First-principles data

1. Cu5Au4O11 (C2): r²SCAN volume per atom 12.8 Å³ per atom
2. TbMg₉ (No. 166): GGA-PBE mass density 2.65 g/cm³, energy above the convex hull of competing phases 19 meV/atom, DOS at EF 0.49 per eV per atom
3. Ce₂SbH₃ (No. 164): r²SCAN (remark: the magnetic order is undecided) highest magnetic moment on any atom 0.94 Bohr magnetons, Js 0.00 T, ferromagnetic stabilization energy relative to the lowest competing magnetic order 0.0 meV per magnetic atom
4. CsCuO (No. 63): AFQMC on cohesion (against r²SCAN) cohesive energy correction ΔE_coh from AFQMC -0.08 eV/atom
5. KNi₂Se₂ (No. 139): HSE theoretical energy band gap 0.00 eV; vs experimental value: band gap 0 eV (a metal, no gap)
6. NiAlB (No. 63): GGA-PBE mass density 4.97 g/cm³, cohesive energy 4.92 eV/atom, DOS at EF 0.35 per eV per atom
7. Cr₂S₂Cl (No. 62): r²SCAN theoretical smallest valence-to-conduction band separation at the same k-point 0.64 eV
8. Cs₂MnF₅ (No. 123): r²SCAN+U mass density 3.97 g/cm³, energy above the convex hull of competing phases -28 meV/atom